DFT results

* NiFe3O6 (Cmmm), -4.5% uniaxial strain along [001], other dimensions held: AM05 net spin moment 0.36 μ_B/atom
* SrMnSb (P4/nmm, #129), under 4.5 GPa: HSE06 net spin moment 1.34 μ_B/atom
* Mn3Pt (P-4m2, #115), +1.6% [100] uniaxial strain: PBEsol net spin moment 0.00 μ_B/atom
* Ag2CoI4 (P-42m, #111), 120° spin spiral: HSE06 net spin moment 0.02 μ_B/atom
* RbReO3Cl (P2_1/m, #11): revTPSS net spin moment 0.07 μ_B/atom
* MgAg2MnO4 (P2/m, #10), -0.75% (001) biaxial strain: r²SCAN net spin moment 0.38 μ_B/atom
* cubic perovskite SrFeO3 (Pm-3m): optB88-vdW net spin moment 0.69 μ_B/atom [experimental value: saturation moment per atom 0.7 μB (in a saturating field, 4 K, pulsed-field magnetization along [111])]
* NiPd2Fe (P4/mmm, #123), -1% (001) biaxial strain: optB88-vdW+SOC net spin moment 1.11 μ_B/atom
* CoCuSn (I4mm, #107), under 8 GPa: LDA net spin moment 0.20 μ_B/atom
* Fe7Al (I4/mmm): PBEsol net spin moment 1.75 μ_B/atom
* CrAlF6 (P4/mmm, #123), P4/mmm atomic arrangement with 33% mixed pairs: HISS net spin moment 0.38 μ_B/atom
* Mn3Ge (Pm-3m), +3% uniaxial strain along [001]: LDA net spin moment 1.19 μ_B/atom [experimental value: unstrained Mn3Ge (D0_22, I4/mmm): saturation moment per atom 0.23 μB (298 K, composition Mn3.4Ge)]